Task: estimate the DFT-HSE06 result for beta-cadmium diphosphide in #96.
Answer: calculated least direct gap 2.31 eV, calculated band gap with spin-orbit coupling 2.13 eV, density 4.12 g/cm³ and energy above competing phases -58 meV/atom
When CdP2 (P43212) is measured, the band gap is 2.02 eV (single crystal, 293 K). When CdP2 (α, Pna21) is measured, the density is 4.18 g/cm³ (single crystal, X-ray).

Task: estimate the DFT-r2SCAN result for the (110) surface of Heusler Co2MnGa in Fm-3m.
Answer: work function 4.71 eV

Task: estimate the r2SCANh result for AgZn7In16O32 in P-43m.
Answer: density 6.79 g/cm³ and energy above competing phases 55 meV/atom

Q: What does DFT-r2SCAN give for the Zr<sub>4</sub>CN (101) surface in #109?
A: The surface energy is 2.05 J/m².

Task: estimate the DFT-r2SCAN result for Mn2Fe3Al4 in C2/m.
Answer: volume 12.9 Å³ per atom

Task: estimate the DFT-r2SCAN result for HfIn<sub>7</sub>Sc<sub>8</sub>F<sub>48</sub> in #148.
Answer: bulk modulus 12 GPa

Task: estimate the r2SCAN+rVV10 result for La3PbO in Pm-3m.
Answer: volume 25.9 Å³ per atom

Task: estimate the DFT-r2SCAN result for Bi<sub>3</sub>Au<sub>2</sub>Na<sub>3</sub> in #63.
Answer: formation energy -0.31 eV per atom

Q: What does DFT-HSE06 give for barium calcium carbonate (BaCa(CO<sub>3</sub>)<sub>2</sub>) in #150?
A: The calculated band gap is 6.10 eV.

Q: What does DFT-HSE06 give for HgAg<sub>2</sub>GeTe<sub>3</sub>S in #1 (carriers: holes)?
A: The hole mass in HSE06, in the lightest direction is 0.25 mₑ, the hole mass in HSE06, in the heaviest direction is 1.30 mₑ, the assured density-of-states mass of the holes in HSE06 is 0.48 mₑ, the complexity factor of the holes in HSE06 is 1.1, the assured complexity factor of the holes in HSE06 is 1.1 and the least vertical distance from the holes' band to the next, near its edge, in HSE06 is 0.11 eV.

Task: estimate the DFT-r2SCAN result for the Zr<sub>5</sub>HfSi<sub>4</sub> (310) surface in #83.
Answer: work function 3.81 eV

Task: estimate the DFT-r2SCAN result for the ZB indium(III) arsenide (110) surface (remark: on (110), next to As and In).
Answer: barrier to splitting gaseous H2 in r2SCAN 1.048 eV, energy of H2's fragments side by side in r2SCAN 0.15 eV and transition-state energy for splitting H2 in r2SCAN 1.05 eV

Q: What does G0W0@r2SCAN give for Y3ScO6 in Ia-3?
A: The calculated band gap by G0W0 is 5.95 eV.

Task: estimate the DFT-r2SCAN result for Pd<sub>3</sub>Sr<sub>2</sub>As<sub>3</sub> in #63.
Answer: volume 21.6 Å³ per atom

Task: estimate the the study of adsorption in HSE06+D4 (starting from r2SCAN's structures) result for the Zn<sub>4</sub>NaAs<sub>3</sub> (10-14) surface in #166.
Answer: adsorption energy of CO by HSE06+D4 -0.30 eV

Q: What does the study of a defect in DD-RSH-CAM (with r2SCAN+rVV10's lattice and size correction) give for a C-on-N substitution in h-boron nitride?
A: The defect's donor level by DD-RSH-CAM, below the conduction-band bottom is 6.14 eV, the defect's acceptor level by DD-RSH-CAM, above the valence-band top is 3.26 eV and the defect's deepest level by DD-RSH-CAM, from the nearer band edge is 3.26 eV.

Q: What does DFT-r2SCAN give for Nb<sub>2</sub>LaGe<sub>2</sub> in #139?
A: The volume is 20.9 Å³ per atom.

Q: What does DFT-HSE06 give for CrScZnS<sub>4</sub> in #74?
A: The calculated band gap is 2.03 eV.

Q: What does r2SCAN+U give for Fe<sub>3</sub>CuSr<sub>4</sub>O<sub>12</sub> in #123?
A: The shear modulus is 88 GPa and the Young's modulus is 221 GPa.

Task: estimate the DFT-r2SCAN result for YCu4Ga in Cmmm.
Answer: density 7.63 g/cm³, energy above competing phases -10 meV/atom, cohesive energy 4.08 eV/atom and states at Fermi level 0.43 per eV per atom

Task: estimate the an optimally tuned hybrid (PBE-based, with a spin-orbit correction) result for HgSb<sub>2</sub>O<sub>6</sub> in #162.
Answer: calculated excess of the least direct gap over the band gap, by the optimally tuned hybrid 0.78 eV

Q: What does r2SCAN+rVV10 give for Ti<sub>3</sub>YN<sub>4</sub> in #221?
A: The calculated band gap is 0.00 eV.

Task: estimate the DFT-r2SCAN result for the (0001) surface of ilmenite NaSbO3 in R-3.
Answer: ionization potential 5.63 eV

Q: What does DFT-r2SCAN give for the (110) surface of Zr4AlN2 in Cmcm?
A: The surface energy is 1.94 J/m².